First-principles data

Compound & Space group & System & Theory & Remark & Calculated VBM–CBM gap [eV] & observed \\
\hline
orthorhombic HfPtSi$_2$ & Pmn2$_1$ & (010) surface, 11.4 Å film & r2SCAN meta-GGA & - & 0.00 & - \\
orthorhombic CdAgPO$_4$ & Cmcm & - & r2SCAN meta-GGA & - & 1.44 & - \\
Pb$_6$SnGeI$_{16}$ & - & 2D sheet & HSE06 hybrid DFT & - & 2.82 & - \\
trigonal SnO$_2$ & P3$_1$21 & (0001) surface, 10.4 Å film & HSE06+D3(BJ) & - & 3.38 & bulk SnO2 (rutile, P42/mnm): band gap = 3.8 eV (powder, UV-vis-NIR diffuse reflectance) \\
3R-MoSe$_2$ & R3m & 2D sheet, 4 layers & HSE06@PBE & - & 1.40 & MoSe2 (3-layer polytype, R3m): optical gap = 1.4 eV (nanostructure, 2 layers, 4 K, photoluminescence) \\
orthorhombic Nb$_2$S$_5$ & Pmmn & 2D sheet, 2 layers & r2SCAN+rVV10 & - & 1.01 & - \\
orthorhombic GeAsSe & Pnna & - & HSE06 hybrid DFT & - & 1.97 & - \\
orthorhombic MgHf$_2$O$_5$ & Cmcm & - & DFT (PBEsol) & - & 4.84 & - \\
tetragonal CuSnO$_2$ & P4mm & 2D sheet, 3 layers & PBE+D3 & - & 0.00 & - \\
orthorhombic In$_2$AlAs$_3$ & Imm2 & (100) surface, 8.4 Å film & PBE+D3(BJ) & - & 1.15 & - \\
orthorhombic SnSiO$_4$ & Cmmm & (010) surface, 9.7 Å film & DFT-LDA & - & 1.18 & - \\
trigonal InGaPAs & P3m1 & - & PBE+D4 & - & 0.00 & - \\
KYC4 & C2/m & (010) surface, 9.7 Å film & DFT-LDA & - & 2.31 & - \\
monoclinic In$_5$AlAs$_2$Sb$_4$ & Pm & - & HSE06 hybrid DFT & - & 0.36 & - \\
monoclinic PbMg$_2$IBr$_5$ & Pm & - & TPSS & - & 2.84 & - \\
orthorhombic HfTiO$_4$ & Pmma & (100) surface, 5.8 Å film & HSE06 hybrid DFT & - & 3.84 & HfTiO4 (orthorhombic, Pbcn): optical gap = 3.42 eV (film, as deposited, indirect allowed transition, XPS Hf:Ti 0.48:0.52, optical absorption) \\
GaAs & - & (110) surface, 16.0 Å film & HSE06@PBE & - & 1.48 & bulk GaAs (zincblende, F-43m): band gap = 1.42 eV (300 K, spectroscopic ellipsometry) \\
rhombohedral InAlO$_3$ & R3c & - & DFT (PBEsol) & - & 2.40 & - \\
monoclinic Li$_2$CoTiO$_4$ & C2/m & (010) surface, 5.9 Å film & HSE06 hybrid DFT & - & 3.74 & - \\
C2/c FeSiO$_3$ clinopyroxene & - & (001) surface, 7.5 Å film & PBE0 & - & 1.99 & - \\
GeSiP2 & Cm & sheet, 3 layers & PBEsol+D3 & - & 0.39 & - \\
Pt$_2$GeSi & - & (100)-oriented slab, about 10 Å thick ({110} on the underlying tetragonal axes), with Sn for the outermost Ge & DFT (PBEsol) & - & 0.00 & - \\
orthorhombic CdHgTe$_2$ & Pmn2$_1$ & - & PBEsol+D3 & - & 0.21 & - \\
Cd2ZnS3 & C2 & (100) surface, 6.0 Å film & DFT (PBEsol) & - & 1.92 & - \\
alpha-Ga$_2$O$_3$ & R$\bar{3}$c & (0001) surface, 4.5 Å film & PBE0@PBE & - & 4.68 & bulk Ga2O3 (α, corundum, R-3c): band gap = 5.1 eV \\
monoclinic ZnGeO$_2$ & Pm & - & B3LYP & - & 3.41 & - \\
MgAl5 & C2/m & (010) surface, 8.8 Å film & r2SCAN meta-GGA & - & 0.00 & - \\
hexagonal NaBaBi & P$\bar{6}$2m & - & RPBE & - & 0.46 & - \\
tetragonal Bi$_2$O$_2$Te & I4/mmm & (101) surface, 7.7 Å film & DFT (PBE) & - & 0.94 & - \\
orthorhombic ScGe & Cmcm & - & PW91 & - & 0.00 & - \\
trigonal NiTeSe & P3m1 & (11$\bar{2}$0) surface, 3.7 Å film & r2SCAN meta-GGA & - & 0.20 & - \\
half-Heusler ScPdSb & F$\bar{4}$3m & (110) surface, 11.1 Å film & r2SCAN meta-GGA & doubtful: so small a gap may close between the k-points & 0.05 & bulk ScPdSb (F-43m): band gap = 0.23 eV \\